Calculated properties

Compound	Space group	Method	Calculated band gap Eg [eV]	measured
Ca4Co8GaGe7K	I4mm	HSE06	0.00	-
antimony thiophosphate	P-1	DD-RSH-CAM with r²SCAN's spin-orbit coupling	3.17	-
Al7As16Ga7SiYb	C2	HSE06	0.94	-
aluminium phosphide	Pbam	r²SCAN+rVV10	2.21	AlP (F-43m): band gap = 2.45 eV (300 K, indirect absorption edge)
ZnRe2N4 (zinc rhenium nitride)	Pnnm	HSE06	1.03	-
zinc metaborate	R-3	DD-r²SCANH with spin-orbit coupling	8.86	-
Li3MgTaO5 (lithium magnesium tantalum oxide)	P-1	G0W0 with spin-orbit coupling	6.86	-
tantalum dioxyfluoride	P4/mmm	HSE06	4.44	TaO2F (perovskite-type with empty A site, Pm-3m): band gap = 4.1 eV (powder, diffuse reflectance)
Sb3TeY4	Pmmm	r²SCAN+rVV10	0.00	-
CsKSn2O3	R-3m	HSE06 with spin-orbit coupling	1.76	-
CdZnBe2Te4 (cadmium zinc beryllium telluride)	P21	HSE06	2.72	-
NbO8ScSi2	I-4m2	HSE06	4.49	-
monoclinic lanthanum tantalate	P21/c	HSE06	5.06	-
intermetallic Cr3Os2Ag2	I4/mmm	r2SCAN	0.00	-
Ge2SiSn	I-42d	QSGW	1.16	-
(AsH3)(H2S)7(As4S4)4	P1	HSE06	2.80	-
BCu2InSe4	I-4	r²SCANh	1.66	-
intermetallic CoGaAl2	P42/mnm	HSE06	0.00	-
F16La16Ni7O24V	P1	r²SCAN+U	1.21	-
AsHf7O16	P1	HSE06	3.08	-
S31Si16	P1	HSE06	2.98	-
intermetallic FeIrSn	F-43m	r2SCAN	0.00	-
Mg3BiN (magnesium bismuth nitride)	P63/mmc	HSE06	1.17	-
intermetallic TiVCoHg	P4/nmm	r2SCAN	0.00	-
CdGe2Li4S6Te	Cc	HSE06	3.38	-
Ca2BeZn3P4 (calcium beryllium zinc phosphide)	C2/m	evGW0	1.77	-
La5Al3Ti3O18 (lanthanum aluminum titanium oxide)	P-1	HSE06	4.40	-
NaInTe2	I4/mcm	HSE06	1.41	-
Be3SiPS2Cl3	Pna21	r²SCAN+rVV10	3.32	-
ZnNbF6	R-3	r²SCANh	1.89	-
wurtz-stannite Cu2MgSe4Si	-	r²SCAN+rVV10	1.35	-
O8Sb2W	Cmcm	r²SCAN+rVV10	1.38	-